Simulation summary

| Compound | Symmetry | Case | Method | Remark | Result | observed |
|---|---|---|---|---|---|---|
| rock-salt silver monochloride | - | at p = 4 GPa | PET-OMAD-S (machine-learned potential) | without LO-TO splitting | ω_max(Γ) 145 cm^-1 | AgCl (Fm-3m) at ambient pressure: highest zone-centre phonon = 119 cm⁻¹ (25 K, far-infrared reflection) |
| rock-salt lanthanum monosulphide | Fm3̄m | -1% isotropic strain within the (001) plane | DFT-PBEsol | - | atomic volume 24.0 Å³/atom | unstrained LaS (Fm-3m): volume = 25.08 Å³/atom (diffraction) |
| LuAuGe | P6₃mc | at p = 8 GPa | MACE-MPA-0 (machine-learned potential) | - | atomic volume 18.7 Å³/atom | LuAuGe (P63mc) at ambient pressure: volume = 19.68 Å³/atom (diffraction) |
| 3C-carborundum | - | at p = 3 GPa | DFT (LDA) | - | direction-averaged hole mass m_h (harmonic mean) 0.504 m₀ | SiC (3C, F-43m) at ambient pressure: hole mass = 0.45 m_e |
| HfNbCN | P3m1 | - | DFT (r2SCAN) | - | atomic volume 11.5 Å³/atom | - |
| fcc platinum | - | -3% isotropic strain within the (001) plane | DFT (LDA) | - | calculated energy band gap 0.00 eV | unstrained Pt (Fm-3m): band gap = 0 eV (a metal, no gap) |
| HfZrCO | P4/mmm | - | SevenNet-0 (machine-learned potential) | - | Hill-averaged shear modulus G_H 106.6 GPa; polycrystalline Young's modulus (Hill) 282.3 GPa; C11 404.4 GPa; C12 235.0 GPa; C13 147.7 GPa; C33 543.7 GPa | - |
| AlB₂P₂As | I4̄m2 | - | DFT-PBE | doubtful | effective mass of electrons 0.37 m₀ | - |
| half-Heusler HfNiSi | - | - | hybrid DFT (HSE06) | - | calculated lowest direct band-gap energy E_dir 1.618 eV | - |
| antifluorite Na2S | Fm-3m | -2% biaxial strain in the (001) plane | GW (G0W0@PBEsol) | - | calculated energy band gap 4.31 eV | - |
| Cu₃Sn | Pm3̄m | - | DFT-PBEsol | - | bulk modulus B 130 GPa | Cu3Sn (Pmmn): bulk modulus = 113.8 GPa (ultrasonic pulse-echo) |
| TiVRu₂ | Fm3̄m | - | DFT (LDA) | - | atomic volume 13.3 Å³/atom | - |
| cubic perovskite CsHgF₃ | - | at p = 2.5 GPa | HSE06@PBE | - | calculated energy band gap 2.58 eV | - |
| BaSn | Cmcm | - | DFT-PBEsol | doubtful | electron-phonon mass enhancement parameter λ 0.184; electron mean free path at 300 K 9.018 nm | - |
| MoNbSi | P3m1 | - | DFT (r2SCAN) | - | direction-averaged resistivity scaling figure of merit (ρ_0λ) 8.608 10⁻¹⁶ Ω m²; in-plane ρλ product 8.386 10⁻¹⁶ Ω m²; ρλ product along [001] 9.087 10⁻¹⁶ Ω m²; polycrystalline Poisson's ratio ν (Hill average) 0.373; v_L (polycrystal) 5.759 km/s; transverse sound velocity v_t of the polycrystalline aggregate 2.594 km/s | - |
| TaNbC | P3m1 | - | DFT-PBEsol | - | density of states within about 0.2 eV of the Fermi energy 0.301 states/eV per atom; Hill-averaged shear modulus G_H 128.2 GPa; polycrystalline Young's modulus (Hill) 329.1 GPa; C11 464.5 GPa; C12 158.5 GPa; C13 137.9 GPa | - |